{"formula": "W3MnCo4P4", "sg": "Pm", "case": "+0.8% biaxial strain in the (010) plane", "xc": "PBEsol", "near-Fermi-level density of states (DOS, window half-width ≈ 0.4 eV) [states/eV per atom]": 0.722, "spin polarisation of the electronic states near the Fermi level [%]": -1.71, "max. atomic spin moment ms [Bohr magnetons]": 2.656, "strain energy [meV per atom]": 1.064}
{"formula": "tetragonal Ca₂SnGeF₈", "sg": "P4mm", "xc": "LDA", "remark": "doubtful: it includes the strain energy of another functional's geometry", "formation energy per atom [eV atom⁻¹]": -3.2}
{"formula": "8H-SiC", "case": "-0.75% [11-20] uniaxial strain", "lab value": "unstrained SiC (α, hexagonal, P63mc): hole mass = 1 m_e", "xc": "PBE", "orientationally averaged effective hole mass (harmonic average) [mₑ]": 0.681, "strain energy [meV per atom]": 0.863, "σ_uniaxial (tensile > 0) [GPa]": -3.485}
{"formula": "cubic Rb₄MgMn₃F₁₂", "sg": "Im-3m", "xc": "PBE+U", "net spin moment [μB/atom]": 0.2}
{"formula": "tetragonal Ag₂CuAl₉", "sg": "P4/mmm", "case": "+1.6% (001) biaxial strain", "xc": "PBEsol", "near-Fermi-level density of states (DOS, window half-width ≈ 0.4 eV) [states/eV per atom]": 0.360, "strain energy [meV per atom]": 3.853, "mean biaxial stress (tension positive) [GPa]": 2.154}
{"formula": "monoclinic ordered In₀.₅Ga₀.₅P", "sg": "Cm", "xc": "PBE", "ΔE relative to the P3m1 configuration [meV per atom]": -8.354}
{"formula": "orthorhombic PbZnSSe", "sg": "Pmm2", "xc": "PBEsol", "remark": "doubtful", "me* [mₑ]": 0.42}
{"formula": "monoclinic Cs₃KAg₂Bi₂", "sg": "Pm", "xc": "mBJ", "remark": "doubtful", "orientationally averaged effective hole mass (harmonic average) [mₑ]": 2.460}
{"formula": "monoclinic Ag₃In₄Sn", "sg": "Pm", "xc": "PBE", "near-Fermi-level density of states (DOS, window half-width ≈ 0.2 eV) [states/eV per atom]": 0.395}
{"formula": "monoclinic NaCrP₂S₇", "sg": "C2", "xc": "LAK", "net spin moment [μB/atom]": 0.3}
{"formula": "monoclinic Sn₅CuO₆", "sg": "Pm", "xc": "PBE+D3(BJ)", "average volume per atom [Å3/atom]": 17}
{"formula": "hexagonal ordered Ge₀.₇₅Si₀.₂₅", "sg": "P6₃mc", "case": "-2.4% (0001) biaxial strain", "xc": "Tersoff (force field)", "strain energy [meV per atom]": 15.86, "mean biaxial stress (tension positive) [GPa]": -4.987}
{"formula": "tetragonal Ag₂Au₂PF", "sg": "P4mm", "case": "at 10 GPa", "xc": "LDA", "lattice parameter a [Å]": 3.799, "unit-cell parameter c [Å]": 6.175, "ρ_calc [g/cm³]": 12.29, "⟨dNN⟩ [Å]": 2.355, "average of the 12 shortest interatomic distances from the Au site [Å]": 2.718}
{"formula": "trigonal ordered ZnS₀.₅Se₀.₅", "sg": "P3m1", "case": "+2% (0001) biaxial strain", "xc": "mBJ", "orientationally averaged effective hole mass (harmonic average) [mₑ]": 0.653}
{"formula": "orthorhombic ordered In₀.₇₅Ga₀.₂₅P", "sg": "Pmm2", "case": "+3% (001) biaxial strain", "xc": "PET-MAD-S 1.6 (machine-learned potential)", "average volume per atom [Å3/atom]": 25}
{"formula": "monoclinic HfSnS₄", "sg": "Cm", "xc": "PBEsol", "average volume per atom [Å3/atom]": 25}
{"formula": "tetragonal NbZrCN", "sg": "P4/mmm", "xc": "PBEsol", "c13 [GPa]": 118.4, "c33 [GPa]": 588.4, "c44 [GPa]": 143.1, "Voigt-Reuss-Hill Poisson ratio ν_VRH": 0.237, "polycrystalline longitudinal sound velocity [km s⁻¹]": 8.393, "transverse wave speed cT in a polycrystalline solid [km s⁻¹]": 4.929}
{"formula": "hexagonal CdS", "sg": "P6₃mc", "lab value": "CdS (F-43m): volume = 24.81 Å³/atom (diffraction)", "xc": "PET-OMat-S (machine-learned potential)", "average volume per atom [Å3/atom]": 26}
{"formula": "orthorhombic TiHf₂VO₈", "sg": "Pmmm", "case": "keeping the TiHf₂NbO₈ lattice", "xc": "r2SCAN", "net spin moment [μB/atom]": 0.1}
{"formula": "tetragonal MgLaLuO₄", "sg": "I4mm", "case": "at 12 GPa", "xc": "PBEsol", "average volume per atom [Å3/atom]": 12}
{"formula": "cubic Sn₄GeC₃", "sg": "P-43m", "xc": "PET-OMAD-S (machine-learned potential)", "isotropic shear modulus μ (Hill approximation) [GPa]": 51.95, "Young's modulus E in the Hill approximation [GPa]": 132.7, "c11 [GPa]": 147.2, "c12 [GPa]": 75.34, "c44 [GPa]": 66.56, "Voigt-Reuss-Hill Poisson ratio ν_VRH": 0.277}
{"formula": "R8 Si", "sg": "R-3", "case": "-1% biaxial strain in the (0001) plane", "xc": "PBE", "strain energy [meV per atom]": 2.311, "mean biaxial stress (tension positive) [GPa]": -2.012}
{"formula": "trigonal Y₂InN₃", "sg": "P-3m1", "case": "at 10 GPa", "xc": "PBEsol", "min. optical phonon freq. at Γ (imag. as negative) [1/cm]": 110.8, "average ε∞": 9.057}
{"formula": "CaZnFe4O8", "sg": "R3m", "xc": "PBE+U", "theoretical bandgap energy [eV]": 1.0}
{"formula": "rhombohedral AgScO₂", "sg": "R-3m", "case": "keeping the KScO₂ lattice", "xc": "PET-OMat-S (machine-learned potential)", "min. optical phonon freq. at Γ (imag. as negative) [1/cm]": -64.60}
{"formula": "orthorhombic Cd₃SnS₄", "sg": "Cmmm", "xc": "PET-OMat-S (machine-learned potential)", "formation energy per atom [eV atom⁻¹]": -0.5}
{"formula": "orthorhombic Ba₃Ti₂PbO₉", "sg": "Amm2", "case": "at 8 GPa", "xc": "PBE", "average volume per atom [Å3/atom]": 13}
{"formula": "rhombohedral PbHgS₂", "sg": "R-3m", "xc": "AM05", "average volume per atom [Å3/atom]": 23}
{"formula": "orthorhombic RuTaO₄", "sg": "Cmmm", "xc": "SevenNet-0 (machine-learned potential)", "min. optical phonon freq. at Γ (imag. as negative) [1/cm]": 43.74}
{"formula": "orthorhombic Hf₂ZrSnO₈", "sg": "Pmm2", "xc": "MACE-MPA-0 (machine-learned potential)", "min. optical phonon freq. at Γ (imag. as negative) [1/cm]": -43.35}
{"formula": "monoclinic In₂GaAl₃P₆", "sg": "Cm", "xc": "r2SCAN+rVV10", "remark": "doubtful: it includes the strain energy of another functional's geometry", "formation energy per atom [eV atom⁻¹]": -0.5}
{"formula": "alpha-Ga₂O₃", "sg": "R-3c", "case": "ε_biax = +2.4% in the (0001) plane, all other strains zero", "lab value": "Ga2O3 (alpha, corundum, R-3c): static permittivity = 18.01 (film, along c, 300 K, infrared ellipsometry with LST relation)", "xc": "PBEsol", "static dielectric constant ε0": 18}